{"formula": "trigonal GdH3", "xc": "SOGGA", "remark": "doubtful", "spin polarization near the Fermi level [%]": 16.77}
{"formula": "Ga2NiRh3(11-20) surface", "sg": "#164", "case": "4.2 Å film", "xc": "HSE06 hybrid DFT", "spin polarization near the Fermi level [%]": -23.74, "largest single-site spin moment (m_max) [μ_B]": 1.367}
{"formula": "L10 NiFe(110) surface", "case": "10.5 Å film", "xc": "DFT (PBEsol)", "remark": "doubtful", "spin polarization near the Fermi level [%]": -49.94}
{"formula": "NiPdNa2O4", "sg": "#10", "case": "Pd-site Cu, 25% Cu", "xc": "r2SCAN meta-GGA", "spin polarization near the Fermi level [%]": 37.98, "largest single-site spin moment (m_max) [μ_B]": 1.514}
{"formula": "Al5Ag2Ni(11-20) surface", "sg": "#160", "case": "4.3 Å film", "xc": "r2SCAN meta-GGA", "spin polarization near the Fermi level [%]": -1.86, "largest single-site spin moment (m_max) [μ_B]": 0.599}
{"formula": "MnV2O4", "sg": "I41/amd", "xc": "PBEsol+U", "remark": "not the ground state", "spin polarization near the Fermi level [%]": 99.99, "largest single-site spin moment (m_max) [μ_B]": 4.569, "lab value": "MnV2O4 (Fd-3m): ordered moment 4.2 μB (for Mn, roughly, at 5 K, by neutron diffraction, on a powder)"}
{"formula": "CrPt4Cu3", "sg": "C2/m", "case": "Au substituting for Cu (next to 4 Cr and 8 Pt), 1 in 12", "xc": "AM05", "remark": "doubtful: the average over energy may be far from the value at the Fermi level itself, and can even change the other way", "spin polarization near the Fermi level [%]": 30.17}
{"formula": "Ag2Pt7Ni5Ir2", "sg": "#121", "xc": "HSE03", "spin polarization near the Fermi level [%]": -32.33}